DFT results

Compound & Symmetry & Case & Functional & Result & lab value \\
\hline
CO$_{8}$Si$_{3}$ & No. 5 & - & HSE & computed band gap 7.9 eV & - \\
Pd6GeSi2 & P-6 & -2.25% uniaxial strain along [0001] & rev-vdW-DF2 & density of states within about 0.2 eV of the Fermi energy 0.220 states/eV per atom & - \\
BeCaPb$_{2}$Ti & No. 129 & - & GGA-PBEsol & net spin moment 0.3 Bohr magnetons per atom & - \\
F$_{4}$Ge$_{3}$P$_{4}$Zn$_{3}$ & No. 44 & P = 6 GPa & GGA-PBE & mean atomic volume 16 A^3/atom & - \\
L12 FePd$_{3}$ & - & - & GGA-PBE & Debye temperature from elastic constants 341.2 K & - \\
tetragonal PbTiO3 & P4mm & +2% biaxial strain in the (001) plane & GGA-PBE & cell length a 3.919 Å; c-axis lattice parameter 4.531 Å; calculated density 7.233 g/cm³; mean nearest-neighbor separation 2.003 Å; shortest Ti–neighbor distance in the first coordination shell 1.745 Å; largest Ti–ligand distance in the first coordination shell 1.745 Å & unstrained PbTiO3 (P4mm): density 7.9 g/cm³ (single crystal); unstrained PbTiO3 (tetragonal perovskite, P4mm): a = 3.902, c = 4.156 Å (single crystal, 298 K, neutron diffraction) \\
As$_{3}$PS$_{12}$Zr$_{2}$ & No. 6 & - & PBE0@PBE & computed E$_{g}$^dir 2.682 eV & - \\
Se$_{2}$Si & No. 72 & - & PET-OMat-S+D3(BJ) (machine-learned potential) & mean atomic volume 27 A^3/atom & volume 28.25 Å³/atom (diffraction) \\
AlLa$_{2}$O$_{6}$Sc & No. 123 & P = 6 GPa & HSEsol & computed band gap 4.3 eV & - \\
ordered Hf$_{0.25}$Ti$_{0.75}$O$_{2}$ & No. 65 & +1.5% axial strain in the [010] direction & GGA-PBEsol & largest Ti–ligand distance in the first coordination shell 2.049 Å & - \\
GeIn$_{6}$N$_{8}$Zn & No. 156 & +1.12% shear deformation between [1$\bar{1}$00] and [0001] & GGA-PBE & strain energy per atom 0.298 meV per atom; shearing stress (τ) 0.576 GPa & - \\
AlBGa$_{4}$P$_{6}$ & No. 8 & - & GGA-PBEsol & mean first-shell distance at the P site 2.283 Å & - \\
CsCl-type InPd & - & P = 9 GPa & GGA-PBE & mean atomic volume 17 A^3/atom & - \\
ordered Ge$_{0.5}$Si$_{0.5}$O$_{2}$ & No. 65 & at the lattice parameters of SnSiO$_{4}$ & r²SCAN & computed band gap 2.0 eV & - \\
Fe$_{3}$La$_{4}$O$_{10}$ & No. 139 & - & GGA-PBEsol & mean atomic volume 12 A^3/atom & - \\
C15 HfCo2 & Fd-3m & no spin & r²SCAN & density of states within about 0.2 eV of the Fermi energy 1.379 states/eV per atom & - \\